DFT results

crystal, symmetry, functional, remark, result, observed
YbAs, Fm-3m, revPBE, -, net magnetic moment μ 0.00 Bohr magnetons per atom, -
ZnBr2, I4_1/acd, optB86b-vdW, -, cell volume per atom 28.8 A^3/atom, volume 29.42 Å³/atom (diffraction)
orthorhombic InLiS2, -, r2SCAN meta-GGA, -, ΔEf -1.14 eV/atom, -
MoI2, Cmce, optB86b-vdW, -, cell volume per atom 34.7 A^3/atom, volume 34.64 Å³/atom (diffraction)
ErFeO3, Pnma, PBE+U, in its own antiferromagnetic order; 4f moments left out, net magnetic moment μ 0.00 Bohr magnetons per atom, -
Ni2In-type GaPtMn, -, BLYP, in its own antiferromagnetic order, net magnetic moment μ 0.00 Bohr magnetons per atom, "net moment 1.1 μB/atom (saturated by a field of about 0.5 T along c, from 2 to 50 K, by magnetometry, on a single crystal)"
Ga3SmK3B12S12I, P6_322, vdW-DF2, 4f levels left out, calculated Eg 2.42 eV, optical gap 2.35 eV (diffuse reflectance)
NaOsO3, Pnma, r2SCAN meta-GGA, in its own antiferromagnetic order, net magnetic moment μ 0.00 Bohr magnetons per atom, -
hexagonal perovskite Nb4Ba5O15, -, r2SCAN meta-GGA, -, cell volume per atom 14.5 A^3/atom, "volume 14.28 Å³/atom (298 K, diffraction)"
delafossite CuLaO2, -, PBE+D3, -, cell volume per atom 18.0 A^3/atom, volume 18.10 Å³/atom (diffraction)
CuBa2TeO6, C2/m, HSEsol, -, calculated direct band gap 3.51 eV, -
HoPt2, Fd-3m, r2SCANh, -, ΔEf -1.25 eV/atom, -
perovskite CuKF3, I4/mcm, vdW-DF3-opt2, -, cell volume per atom 13.3 A^3/atom, volume 13.48 Å³/atom (diffraction)
c-BP, -, "PET-OMAD, Reuss's bound at 300 K, on a structure that the potential relaxed and DFT didn't", -, compression modulus 155 GPa, "bulk modulus 173 GPa (zinc blende, elastic measurements)"
ScAu, Pm-3m, revPBE, -, ΔEf -0.80 eV/atom, formation enthalpy -152 kJ/mol
rock-salt RbBr, Fm-3m, HSE06+D3, "of the electrons alone, at long wavelengths", index of refraction (n) 1.57; birefringence 0.000, "refractive index 1.5528 (fcc, at 589 nm)"